ordered Mg0.75Cd0.25S in P-43m, No. 215 | r²SCAN | ε_∞ (r2SCAN): 4.14
(101)-oriented AgC2O2 surface in P21/c, No. 14 | r²SCAN+rVV10 | surface energy: 0.4 J m-2
Nb2AlC MAX phase in P63/mmc, No. 194 | r²SCAN | middle principal plasma frequency normalised by the highest: 1 | solar absorptance of a flat surface: 48 % | visible light transmittance of a film 10 nm thick: 31 % | LSPR quality factor −ε′/ε″ (λ = 633 nm): 0.00 | optical reflectance for 633 nm light: 49 % | absolute reflectance anisotropy between polarizations at 633 nm: 3 points
chalcopyrite copper aluminum disulfide | r²SCAN | volume per atom: 18 Å3/atom; vs experiment: volume = 18.57 Å³/atom (diffraction)
RbLaSi(CN2)4 in I-4 | r²SCAN, static, by perturbation theory | maximum static SHG coefficient for parallel polarizations: 0.65 pm/V | static Kurtz–Perry effective NLO coefficient d_KP: 0.477 pm/V
MgPd2In2 in P-3m1, No. 164 | r²SCAN, from the optical spectrum | conduction-electron plasma energy: 6.54 eV
layered monoclinic germanium disulfide | r²SCAN+rVV10 | calculated bandgap: 2.7 eV; vs experiment: GeS2 (phase not stated): band gap = 3.4 eV
BaCu2Ge in Pmmn | r²SCAN | formation energy per atom: -0.3 eV per atom
gadolinium oxynitrate (GdO(NO3)) in Aem2, No. 39 | HSE06 with independent particles, at long wavelengths | zero-frequency IPA birefringence from the HSE06 band structure: 0.094 | static refractive index (HSE06, independent-particle approximation): 1.70
chalcostibite CuSbS2 in Pnma, gap: G0W0, wavelength: 589, thickness: 30 | r²SCAN+rVV10 with independent particles and G0W0's gap, where absorption reaches 1 per μm (remark: by direct transitions alone, 0.09 eV above the indirect gap) | photon energy at which the absorption coefficient reaches 1 μm⁻¹: 1.26 eV
Y4PtIn in F-43m, No. 216 | G0W0 from r²SCAN | G0W0 quasiparticle lifetime of electrons 2 eV above the Fermi level: 3.75 fs | G0W0 electron inelastic mean free path at 2 eV: 0.4 nm | G0W0 electron inelastic mean free path at 5 eV: 0.1 nm | G0W0 hole lifetime at 2 eV: 2.6 fs | inelastic mean free path (IMFP) of 2 eV holes from G₀W₀: 0.5 nm
Tl2ThTe3 in C2/m, No. 12 | Boltzmann equation in r²SCAN+rVV10 | wave-like tunneling fraction of the lattice thermal conductivity at 300 K from the Boltzmann transport equation with r2SCAN: 14.00 % | κ_ph anisotropy ratio (max/min, 300 K, r2SCAN-BTE): 1.37 | κ_lat along the lowest-conductivity axis (T = 300 K, BTE, r²SCAN): 0.64 W/(m K) | average relative linewidth ⟨Γ/ω⟩ at 300 K from the r2SCAN phonon Boltzmann equation: 4.00 % | mean phonon thermal conductivity κ_ph at 300 K calculated using r2SCAN with van der Waals corrections: 0.70 W/(m K)